At the MS0 level, tetragonal GaZn2SrSi [I4mm, #107] (ε_[100] = +2.4%, uniaxial) shows a calculated band gap of 0.00 eV.
According to HSE, orthorhombic Ru2LaGe2N [Fmmm, #69] has a calculated band gap of 0.00 eV.
According to HSE, cubic Mg6GeO8 [Fm-3m, #225] (-1.5% equibiaxial strain in (001)) has a calculated band gap of 6.31 eV.
At the HSE level, orthorhombic Zn3CaMgTe5 [Imm2, #44] shows a calculated band gap of 2.31 eV.
According to GGA-PBEsol, orthorhombic Mg3Ba2O5 [Immm, #71] has a calculated band gap of 1.62 eV.
According to HSE06+D3(BJ), trigonal TiSn3S7Te [P3m1, #156] has a calculated band gap of 0.00 eV.
According to HSE, monoclinic W4TaHfC4 [P2/m, #10] has a calculated band gap of 0.00 eV.
According to r2SCAN-L, Sc2Al3 [P4/m] has a calculated band gap of 0.00 eV.
Experimentally, unstrained Ni3Mn (ordered fcc, Pm-3m) has a band gap of 0 eV (metallic, no gap). At the r²SCAN level, L12 Ni3Mn [Pm-3m, #221] (ε_[001] = -2%, uniaxial) shows a calculated band gap of 0.00 eV.
According to WC, tetragonal Ba2HFBr2 [P-4m2, #115] has a calculated band gap of 3.69 eV.
According to optPBE-vdW, tetragonal Zr3Te2 [I4/mmm, #139] has a calculated band gap of 0.00 eV.
At the GGA-PBEsol level, trigonal TiSi2C3 [P3m1, #156] (10 GPa) shows a calculated band gap of 0.97 eV.
At the HISS level, trigonal SnZr2S2Se4 [P3m1, #156] (+2.4% [11-20] uniaxial strain, lateral dimensions fixed) shows a calculated band gap of 1.25 eV.
At the TM level, AlB4As5 [R3m] shows a calculated band gap of 0.00 eV.
According to PBEsol+D3(BJ), monoclinic Ga4Ba2SeS3Te4 [Pm, #6] has a calculated band gap of 1.26 eV.
At the HSE level, monoclinic Bi3Ba6IBr2 [C2/m, #12] (cell parameters taken from Sr6Bi3IBr2) shows a calculated band gap of 1.00 eV.
According to WC, tetragonal HfOSe [P4/nmm, #129] (cell parameters taken from HfOS) has a calculated band gap of 0.47 eV.
At the HSE level, trigonal PbSi2Ge3 [P3m1, #156] shows a calculated band gap of 0.00 eV.
At the HSE level, tetragonal BaLiSH [P4/nmm, #129] shows a calculated band gap of 3.06 eV.
At the HSE06+D3 level, trigonal BiSF [P3m1, #156] (remark: doubtful: it relaxed to a cell whose proportions differ from the given one's by over 8%) shows a calculated band gap of 2.27 eV.
According to HSE, orthorhombic SnPt3Ti3Si2 [Imm2, #44] has a calculated band gap of 1.61 eV.
In the lab, unstrained CuInTe2 (I-42d) shows a band gap of 0.95 eV. At the HSE level, CuInTe2 [I-42d] (-1% biaxial strain in the (110) plane) shows a calculated band gap of 1.03 eV.
At the GW (G₀W₀@PBEsol) level, monoclinic PbHfSr4O8 [P2/m, #10] (shear strain of +2.25% between the [001] and [010] directions) shows a calculated band gap of 3.12 eV.
At the HSE level, monoclinic ordered Zr1.5Ti1.5C2 [C2, #5] shows a calculated band gap of 0.00 eV.
At the TPSS level, hexagonal Ir3Mo [P63/mmc, #194] (+0.75% equibiaxial strain in (0001)) shows a calculated band gap of 0.00 eV.
At the HLE17 level, monoclinic CaAs2 [P21/m, #11] shows a calculated band gap of 0.00 eV.
At the evGW0@PBEsol level, monoclinic Cd2ZnMgTe4 [Cm, #8] (-3% equibiaxial strain in (010)) shows a calculated band gap of 1.81 eV.
At the r²SCAN level, monoclinic Sc4S7O [Cm, #8] shows a calculated band gap of 1.47 eV.
According to GGA-PBEsol, CaZrB4 [P6/mmm] has a calculated band gap of 0.00 eV.
According to HSE, rhombohedral Hf3Si4C7 [R3m, #160] has a calculated band gap of 1.62 eV.
At the HSE06+D3(BJ) level, trigonal HfSSe [P3m1, #156] (-1.6% equibiaxial strain in (0001)) shows a calculated band gap of 0.53 eV.
Experimentally, unstrained ZnCu2SiTe4 (stannite, I-42m) has a band gap of 1.47 eV (300 K, direct). At the HISS+SOC level, stannite ZnCu2SiTe4 [I-42m, #121] (+1.2% equibiaxial strain in (100)) shows a calculated band gap of 1.17 eV.